Computed values

* rhombohedral BiFeO3 (R3c): HSE06, on the structure from r2SCAN+U high-frequency dielectric constant 6.34
* Sm8Si4O14Te5Se (I4_1/amd): r2SCANh high-frequency dielectric constant 5.76, frequency of the softest optical mode at the Brillouin-zone center 18 cm⁻¹, max. Gamma-point phonon frequency (incl. LO/TO splitting) 990 cm⁻¹
* Sc(C2H3O3N2)(OH)F (P2_1): hybrid DFT (HSE06) high-frequency dielectric constant 2.52, frequency of the softest optical mode at the Brillouin-zone center 25 cm⁻¹, max. Gamma-point phonon frequency (incl. LO/TO splitting) 3754 cm⁻¹
* vanadium(V) oxide (V2O5) (Fdd2): DFT (r2SCAN) high-frequency dielectric constant 3.32, frequency of the softest optical mode at the Brillouin-zone center 22 cm⁻¹, max. Gamma-point phonon frequency (incl. LO/TO splitting) 1102 cm⁻¹ [experimental value: V2O5 (Pmmn): electronic permittivity = 4]
* FeTaO4 (P21/c): HSE06, on the structure from r2SCAN+U high-frequency dielectric constant 5.32
* LaDyTi2O5S2 (Cmmm): DFT (r2SCAN) high-frequency dielectric constant 6.22, frequency of the softest optical mode at the Brillouin-zone center 60 cm⁻¹, max. Gamma-point phonon frequency (incl. LO/TO splitting) 1024 cm⁻¹
* orthorhombic Ba2SiO4 (Pnma): r2SCAN0 high-frequency dielectric constant 3.11, frequency of the softest optical mode at the Brillouin-zone center 48 cm⁻¹, max. Gamma-point phonon frequency (incl. LO/TO splitting) 1012 cm⁻¹
* SmAc3Be4O10 (P1): DFT (r2SCAN) high-frequency dielectric constant 4.03, frequency of the softest optical mode at the Brillouin-zone center 65 cm⁻¹, max. Gamma-point phonon frequency (incl. LO/TO splitting) 911 cm⁻¹, mean infrared-active phonon frequency 118 cm⁻¹
* CsNbO2F2 (Pc): DFT (r2SCAN) high-frequency dielectric constant 3.32, frequency of the softest optical mode at the Brillouin-zone center 51 cm⁻¹, max. Gamma-point phonon frequency (incl. LO/TO splitting) 890 cm⁻¹, mean infrared-active phonon frequency 126 cm⁻¹
* NaMgBSe3 (Pnma): HSEsol high-frequency dielectric constant 4.25, frequency of the softest optical mode at the Brillouin-zone center 17 cm⁻¹, max. Gamma-point phonon frequency (incl. LO/TO splitting) 793 cm⁻¹
* L-antimony(III) oxyfluoride (Pnma): hybrid DFT (HSE06) high-frequency dielectric constant 3.31, frequency of the softest optical mode at the Brillouin-zone center 28 cm⁻¹, max. Gamma-point phonon frequency (incl. LO/TO splitting) 679 cm⁻¹
* NaBaMgGaSe4 (I-4): DFT (r2SCAN) high-frequency dielectric constant 5.02, frequency of the softest optical mode at the Brillouin-zone center 72 cm⁻¹, max. Gamma-point phonon frequency (incl. LO/TO splitting) 327 cm⁻¹, mean infrared-active phonon frequency 105 cm⁻¹
* AgHg4Br5 (Imm2): r2SCANh high-frequency dielectric constant 5.69, frequency of the softest optical mode at the Brillouin-zone center 17 cm⁻¹, max. Gamma-point phonon frequency (incl. LO/TO splitting) 205 cm⁻¹
* BaAl4Se7 (Pc): HSEsol high-frequency dielectric constant 5.35, frequency of the softest optical mode at the Brillouin-zone center 9 cm⁻¹, max. Gamma-point phonon frequency (incl. LO/TO splitting) 445 cm⁻¹
* Nb3V5O20 (P1): r2SCAN+U high-frequency dielectric constant 4.96, minimum optical vibrational frequency 46 cm⁻¹, max. Gamma-point phonon frequency (incl. LO/TO splitting) 1044 cm⁻¹, maximum principal refractive index n_max 2.28, max. principal BEC of V 9.80 e
* molybdenum(VI) oxide (MoO3) (P31c): hybrid DFT (HSE06) high-frequency dielectric constant 4.79, frequency of the softest optical mode at the Brillouin-zone center 86 cm⁻¹, max. Gamma-point phonon frequency (incl. LO/TO splitting) 1038 cm⁻¹ [experimental value: MoO3 (Pnma): electronic permittivity = 5.7]
* BSF (P63mc): HSE06+D3 high-frequency dielectric constant 3.77, frequency of the softest optical mode at the Brillouin-zone center 34 cm⁻¹, max. Gamma-point phonon frequency (incl. LO/TO splitting) 1321 cm⁻¹
* ScAl7N8 (Cm): hybrid DFT (HSE06) high-frequency dielectric constant 4.39, frequency of the softest optical mode at the Brillouin-zone center 198 cm⁻¹, max. Gamma-point phonon frequency (incl. LO/TO splitting) 903 cm⁻¹
* copper(II) tantalate (CuTa2O6) (P2_1/c): HSE06, on the structure from r2SCAN+U high-frequency dielectric constant 4.88
* Cu2TiO3 (Pmmn): r2SCAN+U high-frequency dielectric constant 7.85
* zirconium silicate (ZrSiO4) (I4_1/amd): PBE0 high-frequency dielectric constant 3.66, frequency of the softest optical mode at the Brillouin-zone center 146 cm⁻¹, max. Gamma-point phonon frequency (incl. LO/TO splitting) 1111 cm⁻¹ [experimental value: electronic permittivity = 3.84 (zircon, at optical frequencies, approximate)]
* titanium dioxide (TiO2) (Pbcn): hybrid DFT (HSE06) high-frequency dielectric constant 5.98, frequency of the softest optical mode at the Brillouin-zone center 42 cm⁻¹, max. Gamma-point phonon frequency (incl. LO/TO splitting) 844 cm⁻¹ [experimental value: TiO2 (P42/mnm): electronic permittivity = 6.34 (average over crystal directions)]
* Ba2WO5 (Cmc2_1): DFT (r2SCAN) high-frequency dielectric constant 3.61, frequency of the softest optical mode at the Brillouin-zone center 24 cm⁻¹, max. Gamma-point phonon frequency (incl. LO/TO splitting) 924 cm⁻¹, mean infrared-active phonon frequency 115 cm⁻¹
* NaLiMg(O2)2 (Imma): r2SCANh high-frequency dielectric constant 2.47, frequency of the softest optical mode at the Brillouin-zone center -211 cm⁻¹, max. Gamma-point phonon frequency (incl. LO/TO splitting) 896 cm⁻¹
* NiTi2O5 (Cmcm): HSE06, on the structure from r2SCAN+U high-frequency dielectric constant 4.81
* LiAlAs2 (Pca21): r2SCANh high-frequency dielectric constant 11.43, frequency of the softest optical mode at the Brillouin-zone center 64 cm⁻¹, max. Gamma-point phonon frequency (incl. LO/TO splitting) 408 cm⁻¹
* Pb2TiPoO6 (R3m): hybrid DFT (HSE06) high-frequency dielectric constant 5.63, frequency of the softest optical mode at the Brillouin-zone center 25 cm⁻¹, max. Gamma-point phonon frequency (incl. LO/TO splitting) 772 cm⁻¹
* SrV10O15 (Cmce): HSE06, on the structure from r2SCAN+U high-frequency dielectric constant 7.02
* CaY4ReIr2AlH24 (R3m): DFT (r2SCAN) high-frequency dielectric constant 5.02, frequency of the softest optical mode at the Brillouin-zone center -335 cm⁻¹, max. Gamma-point phonon frequency (incl. LO/TO splitting) 2107 cm⁻¹
* TaOBr3 (P21/m): DFT-PBEsol high-frequency dielectric constant 3.63, frequency of the softest optical mode at the Brillouin-zone center 12 cm⁻¹, max. Gamma-point phonon frequency (incl. LO/TO splitting) 755 cm⁻¹, mean infrared-active phonon frequency 70 cm⁻¹
* BiGaO3 (R3c): DFT (r2SCAN) high-frequency dielectric constant 5.51, frequency of the softest optical mode at the Brillouin-zone center 81 cm⁻¹, max. Gamma-point phonon frequency (incl. LO/TO splitting) 690 cm⁻¹, mean infrared-active phonon frequency 136 cm⁻¹
* HfNb2O7 (C2/c): hybrid DFT (HSE06) high-frequency dielectric constant 4.71, frequency of the softest optical mode at the Brillouin-zone center 102 cm⁻¹, max. Gamma-point phonon frequency (incl. LO/TO splitting) 994 cm⁻¹